compound  space group  system  method  remark  result  measured
Bi2ThO4Te  P4/mmm  -  HSE06 hybrid DFT  with spin-orbit coupling  decomposition energy (negative if stable) 53 meV atom⁻¹  -
tetragonal Mn4Al5Bi  P4/nmm  -  r2SCAN meta-GGA  -  V/N 16.5 Å³/atom  -
(001)-oriented orthorhombic LaNiGe2 surface  Cmcm  spin polarization neglected  r2SCAN meta-GGA  -  vacuum work function 3.81 eV  -
cubic La3Ga3Mo2O12  Ia-3d  -  r2SCAN meta-GGA  -  ΔE_f -2.67 eV per atom  -
delafossite CuGaO2  R-3m  -  r2SCAN meta-GGA  -  net magnetic moment μ 0.00 μB/atom  -
LiIr3O6  Pnnm  -  r2SCAN meta-GGA  -  bulk modulus B 253 GPa  -
monoclinic NiSc2S3  C2/c  -  r2SCAN meta-GGA  -  crystal density 3.63 g cm⁻³; cohesive energy E_c 5.25 eV per atom  -
(11-20)-oriented trigonal TaPd24Cu2Zn10Al11 surface  P-3m1  -  r2SCAN meta-GGA  on the TaPd12Cu2Zn4Al5 side of (11−20), next to Al, Pd and Ta  E_a(N2(g) dissociative adsorption, r2SCAN) 0.44 eV; r2SCAN N2* dissociation barrier 1.42 eV; E_TS(N2 dissociation, r²SCAN) 0.44 eV; final-state energy for N2 dissociation onto adjacent sites (r2SCAN) -1.40 eV  -
orthorhombic Hf6N2Po  C2221  -  r2SCAN meta-GGA  -  shear modulus μ 72 GPa; E 184 GPa  -
rhombohedral ordered Zr0.8Ti0.2C  R-3m  -  r2SCAN meta-GGA  -  net magnetic moment μ 0.00 μB/atom  -
Cu3MgGaSnO6  C2  (100) surface  r2SCAN meta-GGA  -  surface energy 0.90 J m-2  -
monoclinic Zr12SnTa2W2O36  C2  -  r2SCAN meta-GGA  -  shear modulus μ 65 GPa; E 167 GPa  -
NaBaLaWO6  P21  -  r²SCAN+U  -  V/N 14.2 Å³/atom  -
triclinic CaLa5Si12ON21  P1  -  r²SCAN+U ΔSCF, scaled to measurement  -  estimated energy of the first Ce³⁺ 4f–5d absorption band 2.74 eV  -
monoclinic Na2Ca(O2)2  C2/c  -  r2SCAN meta-GGA  -  net magnetic moment μ 0.00 μB/atom  -
3R-WS2  R3m  -  r²SCAN+D4  -  ΔE_f -0.92 eV per atom  WS2 (P63/mmc): formation enthalpy = -259.4 kJ/mol, or -0.8962 eV/atom (thermochemical tables)
V2Re  P-3m1  -  r2SCAN meta-GGA  -  V/N 13.5 Å³/atom  -
orthorhombic CdBeS2  Pna21  -  r²SCAN+rVV10  -  ΔE_f -0.99 eV per atom  -
LiBa4Lu3H6O6  Im-3m  -  DD-RSH-CAM with spin-orbit coupling  -  computed bandgap 5.28 eV  -
triclinic CsSn15Te15F  P1  -  r²SCAN+rVV10  -  ΔE_f -0.38 eV per atom  -
zb-MnAs  -  -  r2SCAN meta-GGA  -  shear modulus μ 4 GPa; E 11 GPa  -
monoclinic WTe2  C2/m  -  r²SCAN+rVV10  -  crystal density 9.17 g cm⁻³; decomposition energy (negative if stable) -69 meV atom⁻¹; cohesive energy E_c 4.55 eV per atom; N(E_F) 0.15 per eV per atom  WTe2 (orthorhombic, Pmn21): density = 9.43 g/cm³ (298 K)
orthorhombic RuIrZn6  Cmcm  -  r2SCAN meta-GGA  -  V/N 13.5 Å³/atom  -
monoclinic La2NiHfO6  P21/c  -  r²SCAN+U+rVV10  -  V/N 12.9 Å³/atom  -
orthorhombic SnO  Cmcm  -  HSE06+D3  -  computed bandgap 1.38 eV  SnO (P4/nmm): band gap = 0.7 eV
tetragonal AgAl5Te8  P-42m  -  HSE06 hybrid DFT  -  HSE06 hole complexity factor 4.2; hole mass m_h along the lowest-mass direction with the HSE06 hybrid functional 0.57 m₀; largest eigenvalue of the HSE06 hole effective mass tensor 43.39 m₀; minimum vertical separation between the two highest valence bands near the VBM (HSE06) 0.02 eV; assured valence-band Fermi surface complexity factor N_v*K* from HSE06 2.2; assured HSE06 hole DOS effective mass 1.30 m₀  -
rhombohedral BaZn2(AsO4)2  R-3  v_O[0] center  r2SCAN meta-GGA  -  vacancy-induced change in total magnetic moment 0.00 μB  -
AgPd3S4  P2/m  -  r2SCAN meta-GGA  -  net magnetic moment μ 0.00 μB/atom  -
triclinic Ag2Te3O8  P-1  -  r2SCAN meta-GGA  -  crystal density 6.36 g cm⁻³; cohesive energy E_c 3.53 eV per atom  -
K2FeGeSi2O9  P-1  -  r²SCAN+U  -  shear modulus μ 49 GPa; E 124 GPa  -
triclinic MnVW4Se12  P1  -  r²SCAN+rVV10  -  bulk modulus B 43 GPa  -
tetragonal Li3VO4  I-42m  -  r²SCAN+U  -  ΔE_f -2.48 eV per atom  -